Task: estimate the LDA result for rhombohedral Ni1 O2 Pt1 (R-3m, no. 166) (remark: not the ground state; doubtful: the smearing may have much effect on the result).
Answer: electronic density of states near the Fermi level (within about 0.2 eV) 0.708 states/eV per atom, ⟨v_F⟩ 3.128 10⁵ m/s, spin polarisation in the vicinity of the Fermi level 12.22 % and largest on-site spin moment 0.340 μB

Task: estimate the SevenNet-l3i5+D3(BJ) (machine-learned potential) result for rhombohedral Ge1 Hf1 Mg2 O6 (R3, no. 146) (at 4 GPa).
Answer: volume per atom 10.3 Å³/atom

Task: estimate the SevenNet-l3i5 (machine-learned potential) result for cubic Al1 Mg1 Ru1 Zr1 (F-43m, no. 216).
Answer: isotropic shear modulus μ (Hill approximation) 12.68 GPa, E_VRH 36.73 GPa, elastic stiffness c11 121.0 GPa, elastic stiffness c12 116.1 GPa, elastic stiffness c44 31.58 GPa and Poisson's ratio from the Hill-averaged bulk and shear moduli 0.448

Task: estimate the vdW-DF-C09 result for tetragonal Mg2 N4 Si1 Sn1 (I-4, no. 82).
Answer: harmonic mean of the directional hole effective masses 1.062 m0

Task: estimate the PBE+D3(BJ) result for WMoO4 (P-6m2).
Answer: isotropic shear modulus μ (Hill approximation) 59.11 GPa, E_VRH 149.8 GPa, elastic stiffness c11 505.5 GPa, elastic stiffness c12 173.8 GPa and elastic stiffness c13 9.95 GPa

Task: estimate the LDA result for orthorhombic Al4 Cu1 Ir2 Ni1 (Cmmm, no. 65) (+1.2% uniaxial strain along [010]).
Answer: volume per atom 12.6 Å³/atom

Q: What does r2SCAN give for orthorhombic Ca1 O5 Ti2 (Cmcm, no. 63)?
A: The a is 3.772 angstrom, the cell length b is 11.06 angstrom, the lattice parameter c is 11.44 angstrom, the calculated density is 3.003 g/cc and the mean distance to the closest neighbouring atom is 1.865 angstrom.

Q: What does r2SCAN give for Ga5AlSb6 (P3m1) (-0.75% biaxial strain in the (11-20) plane)?
A: The volume per atom is 28.6 Å³/atom.

Q: What does MACE-MPA-0 (machine-learned potential) give for orthorhombic Ni4 Pt2 Si3 (Amm2, no. 38)?
A: The volume per atom is 12.7 Å³/atom.

Q: What does HSE06@PBE give for CsRbLi4Cl6 (C2/m)?
A: The calculated E_g^dir is 6.436 eV.

In experiments on Ti (hcp, P63/mmc), the Poisson's ratio is 0.321. In experiments on Ti (α hcp, P63/mmc), the shear modulus is 43 GPa. In experiments on Ti (α, hcp, P63/mmc), the Young's modulus is 116 GPa (annealed).
Q: What does CHGNet 0.3.0 (machine-learned potential) give for fcc titanium?
A: The isotropic shear modulus μ (Hill approximation) is 6.06 GPa, the E_VRH is 17.76 GPa, the elastic stiffness c11 is 87.93 GPa, the elastic stiffness c12 is 81.39 GPa, the elastic stiffness c44 is 9.17 GPa and the Poisson's ratio from the Hill-averaged bulk and shear moduli is 0.465.

Q: What does PBE give for AlB3N4 (P-4m2) (+3% biaxial strain in the (110) plane)?
A: The calculated E_gap is 2.84 eV.

Q: What does PET-OMat-S (machine-learned potential) give for NbCoAl (Amm2) (-1% uniaxial strain along [010])?
A: The ΔE vs. the undeformed cell is 1.234 meV/atom and the σ_uniaxial (tensile > 0) is -2.751 GPa.

Task: estimate the PBEsol result for monoclinic Ge5 S1 Se2 Te2 (Cm, no. 8) (-1.5% biaxial strain in the (001) plane).
Answer: volume per atom 22.6 Å³/atom

Q: What does PBE give for Ta2NbVO10 (Pm) (+1.5% uniaxial strain along [001])?
A: The volume per atom is 13.8 Å³/atom.

Task: estimate the optB88-vdW result for a sheet of Sn3S2Se4 (+1.6% biaxial strain in its plane).
Answer: calculated E_gap 0.86 eV

Task: estimate the WC result for cubic Mg4 O8 Si1 Ti1 (F-43m, no. 216).
Answer: calculated E_gap 4.58 eV

Task: estimate the PBEsol result for a two-dimensional (2D) nanosheet of Sb2Se3 (antimony(III) selenide) (+1% biaxial strain in its plane).
Answer: mean distance to the closest neighbouring atom 2.689 angstrom, distance between the outermost atomic planes 5.907 angstrom, min. Sb–1NN distance 2.609 angstrom and largest Sb–ligand distance in the first coordination shell 3.011 angstrom

Task: estimate the rev-vdW-DF2 result for trigonal Se1 Te2 Zn3 (P3m1, no. 156) (remark: doubtful: it includes the strain energy of another functional's geometry).
Answer: enthalpy of formation -0.47 eV atom⁻¹

In experiments on unstrained MoP (P-6m2), the band gap is 0 eV (a metal, no gap).
Q: What does PBE give for WC-type molybdenum monophosphide (-1.5% biaxial strain in the (0001) plane)?
A: The calculated E_gap is 0.00 eV.

Task: estimate the PBEsol result for orthorhombic Si4 Ta1 Ti2 V1 (Pmmm, no. 47).
Answer: enthalpy of formation -0.48 eV atom⁻¹

Q: What does HSEsol give for monoclinic C2 Ga1 V1 (Cm, no. 8) (+4.5% biaxial strain in the (001) plane)?
A: The calculated E_g^dir is 1.140 eV.

Q: What does PBE give for rhombohedral In2 O6 Pb1 Zr1 (R32, no. 155)?
A: The calculated E_gap is 1.76 eV.

Task: estimate the LDA result for trigonal C4 Ta3 Ti1 (P3m1, no. 156).
Answer: calculated E_gap 0.00 eV